Formula, Space group, Case, Method, Mean atomic volume [Å³ per atom], expt.
Ge2N2O, "Cc, monoclinic", "ε_[010] = +1%, uniaxial", WC, 13, unstrained Ge2N2O (Cmc21): volume 13.68 Å³/atom (diffraction)
Pb3SnRu2O9, P4/mmm, -1% biaxial strain in the (100) plane, DFT (PBEsol), 12, -
Pb5SeTe4, R-3m, -4.5% uniaxial strain along [11-20], MACE-MPA-0 (machine-learned potential), 34, -
Ge2C3, R3m, at 2 GPa, rVV10, 11, -
Mg2PtPd, "Fm-3m, cubic", "ε_[111] = +1%, uniaxial", EAM (force field), 18, -
CoCu2, "P-3m1, trigonal", -, DFT (PBEsol), 11, -
MnPtPdNi, "Pmmm, orthorhombic", -, DFT (PBE), 14, -
ordered HgSe0.2Te0.8, "R3m, rhombohedral", -, PET-OMAD-S (machine-learned potential), 33, -
YVAs2, "P4/mmm, tetragonal", -, MACE-MPA-0 (machine-learned potential), 21, -
VAl5, "R-3c, rhombohedral", (0001)-plane biaxial strain: -1%, DFT (PBE), 15, -
ordered TiSi0.625Ge0.375, "Cm, monoclinic", -, MACE-MPA-0 (machine-learned potential), 15, -
rock-salt zinc(II) oxide, -, (001)-plane biaxial strain: +0.8%, PBE+D3(BJ), 10, "unstrained ZnO (P63mc): volume 11.90 Å³/atom (298 K, diffraction)"
ordered W0.5Mo0.5S1.25Se0.75, "P3m1, trigonal", (0001)-plane biaxial strain: +1.2%, PET-MAD-S 1.6+D3(BJ) (machine-learned potential), 19, -
PbHgSeTe, "R3m, rhombohedral", -, SevenNet-0 (machine-learned potential), 39, -
ordered InSe0.5S0.5, "R3m, rhombohedral", at p = 6 GPa, PBE+D3(BJ), 24, -
Y3Fe4Zn4, I-43m, -, DFT (PBE), 19, -
ordered Zr0.25Ti0.75Si0.75Ge0.25, "Pm, monoclinic", (001)-plane biaxial strain: -1.5%, DFT (PBE), 16, -
ScCuOTe, "Pmm2, orthorhombic", (001)-plane biaxial strain: +2%, DFT (PBE), 19, -
hafnium germanate, "Cmmm, orthorhombic", -, SevenNet-0 (machine-learned potential), 11, HfGeO4 (I41/a): volume 10.34 Å³/atom (diffraction)
TiSiC2, "Cm, monoclinic", at p = 2 GPa, DFT (PBE), 12, -
Mg2TlZn, F-43m, -, DFT (r2SCAN), 21, -
ordered W0.5Mo0.5, "Cmme, orthorhombic", -, DFT (PBEsol), 15, -
ordered W0.5Mo0.5S1.5Te0.5, "P3m1, trigonal", (0001)-plane biaxial strain: -1.5%, PBE+D3(BJ), 18, -
KLiTa2O6, R3, at 6 GPa, DFT (PBE), 12, -